{"compound": "orthorhombic KVOS", "space_group": "No. 25", "method": "SevenNet-0 (machine-learned potential)", "remark": "doubtful: it relaxed to a cell whose proportions differ from the given one's by over 8%", "bulk modulus B_0 [GPa]": 40}
{"compound": "trigonal Ru2Ni2SiGe", "space_group": "No. 156", "method": "PET-OMat-S (machine-learned potential)", "remark": "without LO-TO splitting", "ω_max(Γ) [cm^-1]": 276}
{"compound": "tetragonal strontium ruthenium oxide SrRuO3", "space_group": "No. 140", "method": "LDA", "unit-cell parameter a [Å]": 5.454, "unit-cell edge length c [Å]": 7.779, "ρ [g/cm^3]": 6.795, "mean NN distance [Å]": 2.062, "minimum first-shell coordination distance d_min of O [Å]": 1.945, "d_max from O to its first coordination shell [Å]": 1.964, "observed": "SrRuO3 (orthorhombic, Pnma): density = 6.484 g/cm³"}
{"compound": "CdN4", "space_group": "C2/m", "method": "PBEsol", "cell volume per atom [Å3/atom]": 10.8}
{"compound": "Ga3AlO6", "space_group": "R3", "system": "+3.6% uniaxial strain along [11-20], other dimensions held", "method": "PBEsol", "remark": "doubtful", "directionally averaged hole effective mass (harmonic mean) [m₀]": 1.462}
{"compound": "CoNiSi4", "space_group": "R-3m", "system": "+1% biaxial strain in the (0001) plane", "method": "vdW-DF-cx", "cell volume per atom [Å3/atom]": 13.1}
{"compound": "3R-NbS2", "system": "+0.75% shear strain between [0001] and [11-20]", "method": "LDA", "calculated band gap [eV]": 0.00, "observed": "unstrained NbS2 (phase not stated): band gap = 0 eV (a metal, no gap)"}
{"compound": "orthorhombic Mo-Ir-Cu compound Mo2IrCu", "space_group": "No. 25", "system": "at 4 GPa", "method": "PBEsol", "d_max from Ir to its first coordination shell [Å]": 2.780, "relative volume variation [%]": -1.349}
{"compound": "rhombohedral copper chromium sulfide CuCrS2", "space_group": "No. 160", "system": "-1% biaxial strain in the (0001) plane", "method": "LDA", "largest local spin magnetic moment μ_spin [μB]": 2.722, "observed": "unstrained CuCrS2 (R3m): ordered moment = 2.37 μB (for Cr, by neutron diffraction)"}
{"compound": "tetragonal Al-Cu compound AlCu", "space_group": "No. 129", "system": "on the lattice of NiCu", "method": "optB88-vdW", "density of states N(E) averaged over approximately E_F ± 0.2 eV [states/eV per atom]": 0.328, "average v_F [10⁵ m/s]": 8.772}
{"compound": "trigonal manganese mercury telluride Mn5HgTe6", "space_group": "No. 156", "method": "MACE-MPA-0 (machine-learned potential)", "remark": "without LO-TO splitting", "ω_max(Γ) [cm^-1]": 171}
{"compound": "triclinic SeS", "space_group": "No. 1", "system": "P1 order with 33% unlike pairs", "method": "PBEsol+D3", "formation energy from the elements [eV atom⁻¹]": -0.06}